DFT results

With DFT-LDA, we obtain for CdZnSe2 (P3m1) a volume of 24.6 Å³/atom.
Calculations on ZrGeTe4 (Cmc21) with HSE (remark: doubtful: the step to a band edge, which was taken from another method's bands, may not hold here) yield a calculated E_gap of 0.60 eV. In experiments on it, the optical gap is 0.5 eV (roughly, an indirect gap, at room temperature, from a Tauc plot, on bulk flakes).
Calculations on Cd substituting for Ga (3-fold site) in Ga2CS (P3m1) (under +2% of biaxial strain in the (0001) plane (on the ordered crystal's own axes), 25% Cd) with GGA-PBE yield a length of lattice vector a of 3.607 angstrom, a unit cell dimension c of 6.430 angstrom, an average distance from the impurity site to the 3 nearest atoms of 2.189 angstrom and a change in average atomic volume of 3.889 %.
Calculations on the (010) surface of TiSiO4 (Cmmm) (12.7 Å film) with GGA-PBE yield a surface energy per unit area of 0.84 J/m2.
Calculations on Al5PAs4 (R3m) with GGA-PBE yield a me* of 0.33 m_e.
Calculations on monoclinic ZnMg₄Cd₃S₅Se₃ (Cm) with HSE06@PBE yield a calculated E_gap of 2.65 eV.
Calculations on orthorhombic Mg₂LiNaF₆ (Amm2) with GGA-PBEsol yield a highest phonon frequency at q = 0 for the cell used in the calculation of 492.1 cm^-1.
With PET-OMat-S (machine-learned potential), we obtain for substitutional Sc on the vanadium site in monoclinic TiVHf₂Si₄ (Pm) (1 in 4) a ΔE_sub of -0.94 eV.
Calculations on NbRu3Al2 (Cmmm) with GGA-PBEsol yield a length of lattice vector a of 4.286 angstrom, a cell parameter along the b axis of 12.73 angstrom, a unit cell dimension c of 3.072 angstrom, a crystal density of 8.916 g/cm^3, an avg. NN distance rNN of 2.609 angstrom and a shortest interatomic contact of 2.600 angstrom.
With DFT-LDA, we obtain for a (100)-oriented monoclinic MoAs₂ surface (C2/m) (15.8 Å film) a workfunction of 4.74 eV.
Calculations on a sheet of CuAlPBr (R3m) (1 layer) with DFT-LDA (remark: doubtful) yield a workfunction of 4.51 eV.
Calculations on orthorhombic PbCa₂O₄ (Pbam) with PBE+D3 yield a calculated smallest valence-to-conduction band gap at the same k-point of 1.616 eV.